Simulation summary

| crystal | space group | system | functional | remark | result | lab value |
|---|---|---|---|---|---|---|
| TiVCu3In3 | P4mm | neutral Ti vacancy, 32-atom cell | SCAN | - | density of states within about 0.4 eV of the Fermi level 0.595 states/eV per atom; spin polarisation near the Fermi level 7.90 %; net spin moment of the cell 7.801 μB; largest spin moment on one atom 2.285 μB | - |
| barium magnesium phosphide (BaMg₂P₂) | P3̄m1 | - | MS2 | - | calculated widest gap near the Fermi level 1.447 eV; calculated gap between filled and empty levels 1.447 eV | - |
| wurtzite copper(I) chloride (101̄0) surface | P6₃mc | slab thickness = 9.7 Å | PET-OMAD-S (machine-learned potential) | - | surface energy -0.1 J/m2 | - |
| barium zirconium tin oxide (Ba₃Zr₂SnO₉) | Cmmm | - | MACE-MPA-0 (machine-learned potential) | - | formation energy -3.0 eV/atom | - |
| indium aluminum phosphide (In₄AlP₅) | I4̄ | (100) facet, slab thickness = 18.5 Å | PBE | - | ionization energy 4.4 eV | - |
| cadmium silicon arsenide (CdSiAs₂) | R3m | (112̄0) facet, slab thickness = 8.3 Å | PET-OMat-S (machine-learned potential) | - | surface energy 0.2 J/m2 | - |
| matlockite-type SrFCl | P4/nmm | - | PBE | - | static dielectric constant 10 | static permittivity = 8.2 (in the basal plane) |
| SrMgCuSb2 | P3m1 | - | PBEsol | - | lattice constant a 4.443 Å; lattice constant c 7.851 Å | - |
| hafnium disulfide (HfS₂) | P6₃/mmc | two-dimensional crystal, 4 monolayers | HSE06 | - | calculated band gap 1.0 eV | bulk HfS2 (P-3m1): band gap = 1.96 eV |
| InBr | Cmcm | - | rev-vdW-DF2 | - | lattice constant a 4.508 Å; lattice constant b 12.34 Å; lattice constant c 4.630 Å; density 5.023 g/cm³; mean distance to the nearest neighbour 3.034 Å; mean spacing of the layers 6.169 Å | a = 4.46, b = 12.39, c = 4.73 Å (diffraction, on the paper's own axes), density = 4.96 g/cm³ (orthorhombic) |
| Ga₂TeSe (112̄0) surface | R3̄m | slab thickness = 5.9 Å | PBEsol | doubtful | density of states within about 0.2 eV of the Fermi level 0.493 states/eV per atom | - |
| Si₂CGe | P3m1 | - | PBE | - | lattice constant a 3.492 Å; lattice constant c 11.85 Å; density 3.740 g/cm³; mean distance to the nearest neighbour 2.074 Å; shortest distance between two atoms 1.907 Å | - |
| quartz-type germanium dioxide | - | neutral O-site vacancy, Ge-rich limit, 27-atom supercell | rSCAN | doubtful: it includes the strain energy of another functional's geometry | formation energy 0.7 eV | - |
| HfSiO4 | Cmmm | (010) surface, 9.8 Å film | r2SCAN+D3(BJ)-ATM | - | electron affinity 5.4 eV | - |
| potassium platinum nickel hydride (K₄PtNiH₄) | P4/mmm | neutral K self-interstitial, 30-site supercell, all Δμ = 0 relative to the elemental phases | PBEsol | - | formation energy 1.7 eV | - |
| Li2MgAg4Zn | R-3m | - | PBE | - | volume 17 Å³/atom | - |